Calculated properties

Formula	Symmetry	System	Method	Remark	Highest phonon wavenumber at q = 0 (without LO–TO splitting) [cm-1]	lab value
MnP-type NiGe	-	under biaxial strain of -0.8% in the (010) plane	r²SCAN	without LO-TO splitting	284	-
LaAlPAs	R3m, no. 160	-	GGA-PBEsol	without LO-TO splitting	414	-
YPt2Li	I4/mmm	-	BEEF-vdW	without LO-TO splitting	363	-
InGaN2	R-3m	-	r²SCAN	without LO-TO splitting	591	-
La₆As₂SbBi₃	C2/m, no. 12	under an applied pressure of 1.5 GPa	PET-MAD-S 1.6 (machine-learned potential)	without LO-TO splitting	146	-
chalcopyrite ZnGeN₂	-	-	PET-MAD-S 1.6 (machine-learned potential)	without LO-TO splitting	756	ZnGeN2 (Pna21): highest zone-centre phonon = 785.9 cm⁻¹ (single crystal, polarized micro-Raman)
SrHfAu₂	P4/mmm, no. 123	-	optB86b-vdW	without LO-TO splitting	139	-
ordered Hg₀.₁₂₅Zn₀.₈₇₅S₀.₇₅Te₀.₂₅	P3m1, no. 156	-	r²SCAN	without LO-TO splitting	337	-
InGa2PAs2	Cm	-	r²SCAN	without LO-TO splitting	352	-
SnBi₄S₇	P-3m1, no. 164	-	rVV10	without LO-TO splitting	249	-
ordered AlP₀.₂₅As₀.₇₅	R3m, no. 160	under an applied pressure of 4 GPa	GGA-PBEsol	without LO-TO splitting	455	-
Ca₂V₂O₇	P-1, no. 2	under biaxial strain of +1% in the (001) plane	GGA-PBEsol	without LO-TO splitting	919	-
LiMgN	Pnma, no. 62	-	GGA-PBEsol	without LO-TO splitting	610	-
Cs₃AuI₂	I4/mmm, no. 139	cell parameters taken from Rb₃AuI₂	r²SCAN	without LO-TO splitting	96	-
SrSbH	R3m	-	GGA-PBEsol	without LO-TO splitting	1636	-
La4Ga2Sn3Ge3	C2	-	GGA-PBEsol	without LO-TO splitting	238	-
ordered In₀.₄Ga₀.₂Al₀.₄P	I-4m2, no. 119	-	GGA-PBEsol	without LO-TO splitting	434	-
CsMgAgS₂	Cmme, no. 67	under biaxial strain of +3% in the (010) plane	r²SCAN	without LO-TO splitting	372	-
Mg₃Zn₃S₂Te₄	P3m1, no. 156	cell parameters taken from Cd₃Zn₃S₂Te₄	MACE-MPA-0 (machine-learned potential)	without LO-TO splitting	334	-
Bi₄Te₃O₄	Amm2, no. 38	cell parameters taken from Bi₄Se₃O₄	r²SCAN	without LO-TO splitting	423	-
KTlO₂	R-3m, no. 166	-	PBEsol+D4	without LO-TO splitting	421	-
TiTaAgAl₅	P4/mmm, no. 123	-	GGA-PBEsol	without LO-TO splitting	331	-
AlB3P2As2	P3m1	-	HSEsol	without LO-TO splitting	771	-
15R-ZnS	-	+3.6% uniaxial strain parallel to [11-20]	r²SCAN	without LO-TO splitting	337	unstrained ZnS (F-43m): highest zone-centre phonon = 276.9 cm⁻¹ (inelastic neutron scattering at room temperature)
ordered Mg₀.₈Zn₀.₂Se	R3m, no. 160	under an applied pressure of 3 GPa	r²SCAN	without LO-TO splitting	356	-
Y₂Fe₂Ga	Immm, no. 71	cell parameters taken from Y₂Ru₂Ga	SevenNet-0 (machine-learned potential)	without LO-TO splitting	212	-
ScBiO₃	Cc, no. 9	under biaxial strain of +1.5% in the (001) plane	r²SCAN	without LO-TO splitting	651	-
LaNiO4	P-1	-	HSE	without LO-TO splitting	964	-
RbCaSbBr₆	P312, no. 149	-	GGA-PBEsol	without LO-TO splitting	214	-
ScSbNi₂O₆	R3, no. 146	biaxially strained by -1.5% in the (11-20) plane, cell otherwise fixed	HSE	not the ground state; without LO-TO splitting	752	unstrained ScSbNi2O6 (R3): highest zone-centre phonon = 723 cm⁻¹ (polycrystal, unpolarised Raman)
Cu2In4SbPSe4	C222	-	GGA-PBEsol	without LO-TO splitting	306	-
CsTlO₂	R-3m, no. 166	-	r²SCAN	without LO-TO splitting	412	-